DFT results

We ran r2SCAN on a slab model of the (101) surface of Ta5Nb2 (about 10 Å thick ({710} on the underlying cubic axes), with W for the outermost Ta) and found that its density of states within about 0.2 eV of the Fermi energy is 0.968 states/eV per atom.

Experiment gives UPb3 (Pm-3m) an ordered moment of 1.7 μB (for U, roughly). When AuCu3-type UPb3 [Pm-3m] is calculated with PBEsol+SOC (remark: not the ground state; doubtful), the density of states within about 0.2 eV of the Fermi energy is 1.607 states/eV per atom, the maximum spin magnetic moment on a single atom is 1.688 μ_B and the highest atom-resolved orbital moment mL in absolute value is 2.940 μ_B.

We ran optPBE-vdW on a (11-20)-oriented surface of Ti2InN [P6_3/mmc] (7.6 Å film) and found that its density of states within about 0.2 eV of the Fermi energy is 0.693 states/eV per atom.

When a (100)-oriented surface of LaZn2GaGe [Imm2] (8.5 Å film) is calculated with r2SCAN+SOC (remark: doubtful), the density of states within about 0.2 eV of the Fermi energy is 0.442 states/eV per atom.

We ran HSEsol on a (110)-oriented surface of GaGe2Bi [I-42d] (4.2 Å film) and found that its density of states within about 0.2 eV of the Fermi energy is 0.219 states/eV per atom.

When Hf2Ti2C3N [R-3m] is calculated with HSE06, the density of states within about 0.2 eV of the Fermi energy is 0.175 states/eV per atom.

We ran HSE06 on the (10-11) surface of La2Pd6Sn [P-3m1] (11.6 Å film) and found that its density of states within about 0.2 eV of the Fermi energy is 0.414 states/eV per atom.

We ran BEEF-vdW on a (110)-oriented surface of Nb2Ru3In [P4/mmm] (6.7 Å film) and found that its density of states within about 0.2 eV of the Fermi energy is 0.659 states/eV per atom.

When a (100)-oriented surface of Ti3Co [Imm2] (5.7 Å film) is calculated with PBEsol, the density of states within about 0.2 eV of the Fermi energy is 1.387 states/eV per atom.

When a (001)-oriented surface of Au8InSn2 [C2/m] (6.4 Å film) is calculated with HSE06, the density of states within about 0.2 eV of the Fermi energy is 0.321 states/eV per atom.

We ran rev-vdW-DF2 on a (101)-oriented surface of AuCu [I4_1/amd] (10.3 Å film) and found that its density of states within about 0.2 eV of the Fermi energy is 0.311 states/eV per atom.

When Mg3TiNi4 [P4/mmm] is calculated with AM05, the density of states within about 0.2 eV of the Fermi energy is 0.680 states/eV per atom.

We ran LDA (VWN) on a (001)-oriented surface of YHfSb [P4/nmm] (8.1 Å film) (remark: doubtful) and found that its density of states within about 0.2 eV of the Fermi energy is 0.807 states/eV per atom.

When a (10-11)-oriented surface of Ni2CuAl4 [R-3m] (10.4 Å film) is calculated with LDA, the density of states within about 0.2 eV of the Fermi energy is 0.465 states/eV per atom.

We ran HSE06 on a (0001)-oriented surface of TaRh3 [P6_3/mmc] (8.8 Å film) and found that its density of states within about 0.2 eV of the Fermi energy is 0.968 states/eV per atom.

We ran HSE06 on a (100)-oriented surface of BaInP [P4/nmm] (11.3 Å film) and found that its density of states within about 0.2 eV of the Fermi energy is 0.215 states/eV per atom.

When the (100) surface of PuPd2Si2 [I4/mmm] (8.1 Å film) is calculated with LDA (remark: not the ground state), the density of states within about 0.2 eV of the Fermi energy is 2.218 states/eV per atom, the spin polarization ratio near the Fermi energy is 72.05 % and the maximum spin magnetic moment on a single atom is 5.330 μ_B.

We ran r2SCAN on WMo2Cr [P4/mmm] (remark: doubtful) and found that its density of states within about 0.2 eV of the Fermi energy is 0.512 states/eV per atom and its ⟨vF⟩ is 4.446 10⁵ m/s.

We ran r2SCAN on a (100)-oriented surface of La3B2N4 [Immm] (7.2 Å film) and found that its density of states within about 0.2 eV of the Fermi energy is 0.328 states/eV per atom.

We ran HSE12s on a (010)-oriented surface of BaCu2Ga5 [Immm] (17.7 Å film) and found that its density of states within about 0.2 eV of the Fermi energy is 0.282 states/eV per atom.

When SmPdZn [P-62m] is calculated with BEEF-vdW, the density of states within about 0.2 eV of the Fermi energy is 3.481 states/eV per atom, the spin polarization ratio near the Fermi energy is 90.16 % and the maximum spin magnetic moment on a single atom is 5.541 μ_B.

We ran r2SCAN+rVV10 on a (010)-oriented surface of ZrTiN [C2/m] (6.3 Å film) and found that its density of states within about 0.2 eV of the Fermi energy is 0.839 states/eV per atom.

We ran HSE12 on MgZrAg [P4/nmm] and found that its density of states within about 0.2 eV of the Fermi energy is 0.246 states/eV per atom.

We ran HSE06 on the (100) surface of YZn2Ga2 [P4/nmm] (8.1 Å film) and found that its density of states within about 0.2 eV of the Fermi energy is 0.347 states/eV per atom.

We ran PBEsol on a (010)-oriented surface of NiIn2 [Fddd] (9.4 Å film) and found that its density of states within about 0.2 eV of the Fermi energy is 0.482 states/eV per atom.

We ran r2SCAN on a (100)-oriented surface of FeSb2O6 [P4_2/mnm] (7.0 Å film) and found that its density of states within about 0.2 eV of the Fermi energy is 0.171 states/eV per atom.

When the (10-10) surface of BaTiBi3 [P63/mmc] (13.0 Å film) is calculated with r2SCAN, the density of states within about 0.2 eV of the Fermi energy is 0.565 states/eV per atom.

When a (010) film of MgTiAu4 (about 9 Å thick ({001} on the underlying tetragonal axes)) is calculated with WC, the density of states within about 0.2 eV of the Fermi energy is 0.852 states/eV per atom.

When HfNiP [P63/mmc] is calculated with r2SCAN, the density of states within about 0.2 eV of the Fermi energy is 0.466 states/eV per atom.

We ran WC on TiNbGe [P-62m] and found that its density of states within about 0.2 eV of the Fermi energy is 0.754 states/eV per atom.

When a (100)-oriented surface of Pd3Ag4 [Immm] (5.6 Å film) is calculated with PBEsol (remark: doubtful), the density of states within about 0.2 eV of the Fermi energy is 0.648 states/eV per atom.

When a (110)-oriented surface of RuIr [I4_1/amd] (8.1 Å film) is calculated with r2SCAN, the density of states within about 0.2 eV of the Fermi energy is 1.178 states/eV per atom.